CrCl3 (C2/m) by vdW-DF-cx -> computed VBM–CBM gap 1.57 eV [measured: optical gap = 3.1 eV (monoclinic layered, optical transmission)]
CuH (P63mc) by OFR2 -> polycrystalline shear modulus G 35.8 GPa, effective isotropic Young modulus Y 98.0 GPa, isotropic Poisson ratio ν 0.368, single-crystal elastic constant C11 173 GPa, single-crystal elastic constant C12 103 GPa, single-crystal elastic constant C13 98.0 GPa
RbOs2O6 beta-pyrochlore by rVV10 -> lattice parameter along the a axis 10.248 Å [measured: a = 10.12 Å (beta-pyrochlore)]
chalcopyrite ZnSnAs2 (I-42d) by r2SCANh -> bulk elastic modulus 64 GPa
hexagonal close-packed magnesium metal by r2SCAN+D4 (remark: without LO-TO splitting) -> maximum zone-center phonon frequency (no LO-TO splitting) 266 cm⁻¹ [measured: highest zone-centre phonon = 7.23 THz (hcp, 290 K, Γ3+ mode, from force-constant fit to measured phonon data)]
TlTaS3 (Pnma) by HSE06, corrected for spin-orbit coupling -> computed VBM–CBM gap 1.23 eV [measured: band gap = 0.78 eV (chain structure of edge-sharing double octahedra, powder, optical measurement)]
cerussite (PbCO3) (Pnma) by rVV10 -> lattice parameter along the a axis 6.143 Å, unit cell dimension b 5.235 Å, cell length c 8.586 Å [measured: a = 5.182, b = 8.495, c = 6.144 Å (aragonite type, single crystal, 300 K, Pmcn setting, single-crystal XRD, on the paper's own axes)]
Cs2HgSn3Se8 (P2_12_12_1, no. 19), structure relaxed with r2SCAN+rVV10 by HSE -> computed VBM–CBM gap 1.88 eV [measured: band gap = 1.96 eV (orthorhombic)]
corundum-type Ti2O3 (R-3c) by GGA-PBE -> bulk elastic modulus 213 GPa [measured: bulk modulus = 207.63 GPa (α-Al2O3 type, 296 K, adiabatic, Hill average of single-crystal constants, ultrasonic pulse)]
half-Heusler HfCoSb by MS2 -> bulk elastic modulus 156 GPa
AgBiP2S6 (P-1, no. 2) by rVV10 -> volume per atom 22.6 Å³/atom [measured: volume = 21.67 Å³/atom (293 K, diffraction)]
RbAg2SbS4 (P3221) by BLYP (remark: it relaxed far from the starting structure) -> lattice parameter along the a axis 6.885 Å, cell length c 18.699 Å [measured: a = 6.63, c = 16.7 Å (diffraction)]
Ag2PdO2 (Immm, no. 71) by r2SCAN+D3 -> volume per atom 13.3 Å³/atom [measured: volume = 13.56 Å³/atom (diffraction)]
pyrite cobalt disulphide by r²SCAN -> enthalpy of formation -0.46 eV/atom [measured: formation enthalpy = -32.1 kcal/mol (cattierite, 298 K)]
MoSi2-type Hf2Cu (I4/mmm) by GGA-PBE -> lattice parameter along the a axis 3.181 Å, cell length c 11.192 Å [measured: a = 3.17, c = 11.133 Å (MoSi2 type)]
B3 beryllium selenide by r2SCAN+rVV10 -> lattice parameter along the a axis 5.148 Å [measured: a = 5.11 Å (zincblende)]
Y3Ga5O12 (Ia-3d), on the r2SCAN structure by r2SCAN0 -> computed VBM–CBM gap 6.50 eV [measured: band gap = 6.6 eV (garnet, 298 K)]
Li4GeS4 (Pnma) by PBE+D3 -> volume per atom 17.7 Å³/atom [measured: volume = 18.59 Å³/atom (diffraction)]
CsGdCdSe3 (Cmcm, no. 63) by LAK (remark: in its own antiferromagnetic order) -> net magnetic moment μ 0.00 μB/atom
GGG (GGG) by vdW-DF2 -> enthalpy of formation -2.70 eV/atom
CdI2-type cobalt dibromide by rev-vdW-DF2 -> lattice parameter along the a axis 3.692 Å, cell length c 6.002 Å [measured: a = 3.728 Å (CdI2 type)]
KTiO(AsO4) (Pna21) by HSE -> computed VBM–CBM gap 5.03 eV [measured: optical gap = 3.15 eV (along c, polarized transmission)]
PbCl2-type barium dibromide by r2SCAN+D4 -> computed smallest direct gap 4.77 eV
chalcopyrite cadmium germanium diarsenide by MS2 -> enthalpy of formation -0.08 eV/atom [measured: formation enthalpy = -64.8 kJ/mol]
B20 RuGe (P2_13, no. 198) by r²SCAN -> computed smallest direct gap 0.29 eV [measured: band gap = 0.15 eV (B20 cubic, ceramic, electrical resistivity)]
Sr2SnS3F2 (Pnma, no. 62) by r2SCAN+D4 -> enthalpy of formation -2.45 eV/atom
scheelite-type PbWO4 (I41/a) by AM05 -> volume per atom 15.1 Å³/atom [measured: volume = 15.04 Å³/atom (290 K, diffraction)]
T′-neodymium copper oxide (I4/mmm, no. 139) by PBE0 (remark: 4f moments left out) -> Cu spin moment 0.66 Bohr magnetons [measured: ordered moment = 0.46 μB (for Cu, neutron scattering)]
SiP2O7 (Pa-3) by r2SCAN+D4 (remark: without LO-TO splitting) -> maximum zone-center phonon frequency (no LO-TO splitting) 1368 cm⁻¹ [measured: highest zone-centre phonon = 1234 cm⁻¹ (cubic, polycrystal, Ag mode, Raman spectroscopy)]
Pb2VO2(SeO3)2Cl (P2_1, no. 4) by r²SCAN -> volume per atom 15.9 Å³/atom [measured: volume = 15.75 Å³/atom (293 K, diffraction)]
AlB2-type manganese diboride by r2SCAN+rVV10 (remark: in its own antiferromagnetic order) -> net magnetic moment μ 0.00 μB/atom [measured: saturation moment per atom = 0.0833 μB (AlB2 type, bulk magnetic measurements)]
SmPd2Al3 (P6/mmm) by AM05 -> lattice parameter along the a axis 5.374 Å, cell length c 4.199 Å [measured: a = 5.413, c = 4.2 Å (diffraction)]